Compound & Symmetry & System & experimental value & Method & Average volume per atom [Å³ per atom] \\
\hline
KBe4As3 & P4/mmm & - & - & r2SCAN meta-GGA & 17 \\
ScSe & P63/mmc & - & ScSe (Fm-3m): volume = 20.09 Å³/atom (diffraction) & DFT (PBEsol) & 20 \\
Cd4MgS4Se & R3m & - & - & PBEsol+D3 & 24 \\
BrCN & Pmmn & pressure: 2 GPa & - & HSE06+D3 & 20 \\
AlInZr2 & I-4m2 & - & - & WC & 20 \\
ramsdellite O2Ti & Pnma & - & volume = 11.43 Å³/atom (diffraction) & SCAN+rVV10 & 11 \\
AgK2Sb & Cmcm & uniaxial [100] strain of -2.25% & unstrained AgK2Sb (C2221): volume = 33.97 Å³/atom (diffraction) & WC & 33 \\
Br2Cl4Cs2Hf & I4/mmm & - & - & r2SCAN+rVV10 & 32 \\